First-principles data

AlB5P6 [Amm2] was studied in PET-OMAD-S (machine-learned potential) (remark: doubtful: it includes the strain energy of another functional's geometry), where its formation energy equals 0.16 eV/atom.
ordered Ga0.2Al0.8P [Imm2, No. 44] (under uniaxial strain of +0.5% in the [010] direction) was studied in DFT (r2SCAN), where its volume equals 20.6 Å³/atom.
Within DFT (PBE), InGaP2 [P3m1] (-0.8% biaxial strain in the (0001) plane) (remark: without LO-TO splitting) is found to have a highest zone-center phonon frequency of 342 cm-1. In experiments on unstrained InGaP2 (alloy, F-43m), the highest zone-centre phonon is 372 cm⁻¹ (infrared transmission).
WPBr [P-6m2, No. 187] was studied in r²SCAN+rVV10, where its density of states within about 0.2 eV of the Fermi level equals 0.836 states/eV per atom.
gadolinium(III) nitride [Fm-3m, No. 225] (under an applied pressure of 12 GPa) was studied in DFT (PBE), where its net magnetic moment equals 3.50 μB/atom. Measurements on GdN (Fm-3m) at ambient pressure find a saturation moment per atom of 3.5 μB.
Within DFT (PBEsol), PdCo2Fe [P-6m2, No. 187] is found to have a mean Fermi velocity of 2.415 10⁵ m/s, a spin polarisation near the Fermi level of -68.37 %, a largest spin moment on one atom of 2.412 μB, a Drude plasma energy (mean over directions) of 5.260 eV, a Drude plasma energy (in the basal plane) of 5.513 eV and a Drude plasma energy (along c) of 4.713 eV.
Within DFT (PBE), an isolated sheet of MoWTe2S2 (+2.4% in-plane biaxial strain) is found to have a calculated band gap of 0.00 eV.
Within PBE+D3(BJ), ZnPbSiS4 [R3m, No. 160] is found to have a density of 4.583 g/cm³, a mean distance to the nearest neighbour of 2.414 Å, a lattice constant a of 3.547 Å, a lattice constant c of 42.80 Å and a mean distance from the Si site to its 6 nearest neighbours of 2.400 Å.
Within SevenNet-l3i5 (machine-learned potential), Al8Cr4Lu [I4/mmm, No. 139] (under an applied pressure of 4 GPa) is found to have a volume of 14.8 Å³/atom.
luberoite (Pt5Se4) (-3% isotropic strain within the (001) plane) was studied in GFN1-xTB (tight binding), where its density of states within about 0.4 eV of the Fermi level equals 0.391 states/eV per atom, its energy relative to the unstrained cell equals 19.96 meV/atom and its mean in-plane stress, positive in tension equals -5.864 GPa.
Within DFT (PBE), tetragonal perovskite lead(II) titanate (-3.6% biaxial strain parallel to (110), zero out-of-plane strain) is found to have a hole mass (harmonic mean over directions) of 0.498 m_e, an energy relative to the unstrained cell of 23.71 meV/atom and a mean in-plane stress, positive in tension of -8.089 GPa.
eta2-AlCu [C2/m] (-2.4% biaxial strain in the (100) plane) was studied in PET-MAD-S 1.6 (machine-learned potential), where its energy relative to the unstrained cell equals 11.74 meV/atom and its mean in-plane stress, positive in tension equals -5.674 GPa.